Lattice constant a, by material and method

Li4NH (I41/a)
- measured: 4.886 Å (tetragonal low-temperature phase, 298 K, powder XRD)
- calculated, PBE: 4.843 Å
- calculated, PBEsol: 4.811 Å
- calculated, r2SCAN: 4.832 Å

KTlCl4 (I41/a)
- measured: 6.892 Å (diffraction)
- calculated, r2SCAN: 6.967 Å
- calculated, PBEsol: 6.914 Å
- calculated, HSE06: 7.019 Å

α-NbPd3
- measured: 3.895 Å (D022)
- measured: 3.87 Å (diffraction)
- calculated, r2SCAN: 3.901 Å
- calculated, PBEsol: 3.877 Å
- calculated, PBE: 3.93 Å

hexagonal SrAl2O4 (P6322)
- measured: 5.13 Å
- calculated, HSE06: 5.107 Å

schiavinatoite (BNbO4)
- measured: 6.214 Å (zircon type)
- calculated, r2SCAN: 6.238 Å
- calculated, PBE: 6.283 Å
- calculated, LDA: 6.173 Å
- calculated, PBEsol: 6.22 Å

Rb3NiO2 (P41212)
- measured: 6.264 Å (303 K, powder X-ray diffraction)
- calculated, r2SCAN: 6.279 Å

La2BiO2 (I4/mmm)
- measured: 4.084 Å (powder)
- calculated, r2SCAN: 4.077 Å
- calculated, PBE: 4.093 Å
- calculated, PBEsol: 4.031 Å

lacunar spinel AlV4S8 (F-43m)
- measured: 9.688 Å (single crystal, single-crystal X-ray diffraction)
- measured: 9.656 Å (X-ray powder diffraction)
- calculated, PBE+D3: 9.523 Å
- calculated, PBE: 9.714 Å
- calculated, r2SCAN: 9.7 Å
- calculated, PBE0: 9.855 Å
- calculated, PBEsol: 9.507 Å

Ti3NiS6 (R-3)
- measured: 5.88 Å (diffraction)
- calculated, PBEsol: 5.763 Å
- calculated, r2SCAN: 5.883 Å

3R-MoS2 (R3m)
- measured: 3.17 Å (3-layer polytype)
- calculated, HSE06+D3: 3.136 Å
- calculated, r2SCAN+D3(BJ): 3.171 Å
- calculated, r2SCAN+rVV10: 3.175 Å
- calculated, rVV10: 3.217 Å
- calculated, PBE+D3(BJ): 3.152 Å

CuAlCr4S8 (F-43m)
- measured: 9.941 Å (300 K, synchrotron powder XRD)
- measured: 9.903 Å (cubic breathing pyrochlore (A-site ordered spinel), 25 K, powder XRD)
- calculated, PBE: 9.963 Å
- calculated, PBEsol: 9.817 Å

CsRhF6 (R-3)
- measured: 7.81 Å (powder XRD)
- calculated, r2SCAN: 7.812 Å